We ran DFT (LDA) on ordered NaTa0.5Nb0.5O3 (space group R3) and found that its mean atomic volume is 12 Å³/atom.
We ran DFT (PBE) on ordered Ga0.375Al0.625As (space group P3m1) (biaxially strained by +2.4% in the (11-20) plane) and found that its mean atomic volume is 25 Å³/atom.
When ordered Hf0.5Zr0.5O2 (space group P-4m2) is calculated with WC (remark: doubtful), the m_h* (harmonic average over directions) is 1.595 m0.
We ran revPBE+D3(BJ) on ordered SbP1.5As0.5Al (space group Amm2) and found that its electronic DOS in a window of about ±0.2 eV centered on the Fermi energy is 0.367 states/eV per atom.
When MgGeN2 (space group P3m1) (+0.8% [0001] uniaxial strain) is calculated with r2SCAN+D3(BJ), the strain energy per atom is 0.595 meV/atom and the uniaxial normal stress (compression negative) is 2.174 GPa.
We ran DFT (PBE) on ordered Hf0.5Zr0.25Ti0.25O2 (space group P2) and found that its theoretical energy band gap is 3.0 eV.
We ran DFT (PBE) on CoNi2CuAl4 intermetallic (space group Pmmm) and found that its electronic DOS in a window of about ±0.2 eV centered on the Fermi energy is 0.488 states/eV per atom.
We ran LDA (VWN) on HgPb2Sn intermetallic (space group Cm) (1.5 GPa) and found that its density of states at the Fermi level is 0.487 states/eV per atom and its average Fermi velocity is 10.52 10⁵ m/s.
When ordered Mg0.75Zn0.25O (space group C2/m) (biaxially strained by +1.5% in the (001) plane) is calculated with PET-OMat-S (machine-learned potential), the strain energy per atom is 3.825 meV/atom and the direction-averaged in-plane stress σ_ip (positive for tension) is 4.049 GPa.
When Ti3V2CN4 (space group R-3m) (-1.2% uniaxial strain along [11-20]) is calculated with GFN1-xTB (tight binding), the mean atomic volume is 8 Å³/atom.
When aluminum antimonide (AlSb) (space group F-43m) is calculated with RPBE, the formation energy is -0.2 eV/atom. In experiments on AlSb (F-43m), the formation enthalpy is -50.4 kJ/mol.
We ran DFT (LDA) on cadmium zinc telluride (CdZn5Te6) (space group P3m1) and found that its elastic tensor component C33 is 106.0 GPa and its elastic tensor component C44 is 18.80 GPa.